compound  symmetry  case  lab value  method  remark  result
monoclinic C$_2$H$_8$N$_4$O$_3$  P2$_1$/c  under 2 GPa pressure  -  vdW-DF-C09  -  computed band gap 5.2 eV
tetragonal SnInNiPd  P4mm  -  -  PBEsol+DMFT  -  largest lasting moment of a d shell in the paramagnet 0.069 μB; largest instantaneous moment of a d shell 0.956 μB; mass enhancement of the quasiparticles 1.214
tetragonal CeSF (cerium fluorosulfide)  P4/nmm  -  volume 18.58 Å³/atom (diffraction)  CHGNet 0.3.0 (machine-learned potential)  -  volume 18 Å³/atom
tetragonal Ag$_4$RhSc$_5$  P4/mmm  -  -  DFT (PBEsol)  -  volume 19 Å³/atom
trigonal CoCl$_2$ (cobalt dichloride)  P-3m1  -  -  DFT (LDA)  -  net magnetic moment 1.0 μB/atom
tetragonal InPd$_2$Zn  P4/mmm  -  -  vdW-DF-cx  -  bulk modulus 143 GPa
orthorhombic MoWNb$_2$O$_8$  Cmmm  -  -  DFT (r2SCAN)  -  net magnetic moment 0.1 μB/atom
orthorhombic ZrLi$_2$Rb$_2$S$_4$  C222  -  -  DFT (PBEsol)  -  formation energy -1.4 eV/atom
rhombohedral Ga$_3$In$_4$N$_6$Sb  R3m  -  -  DFT (r2SCAN)  -  volume 16 Å³/atom
orthorhombic Ni$_3$Co$_3$MoTa  Amm2  -  -  rMS-RPBEl  doubtful: it includes the strain energy of another functional's geometry  formation energy -0.2 eV/atom
Pb2NbIrO6  P4/mmm  P4/mmm order with 33% unlike pairs  -  DFT (r2SCAN)  -  density 10.08 g/cm³; mean distance to the nearest neighbour 2.136 Å
trigonal GaMnInCl$_6$  P312  antiferromagnetic order between adjacent (10-11) planes  -  DFT (r2SCAN)  -  net magnetic moment 0.0 μB/atom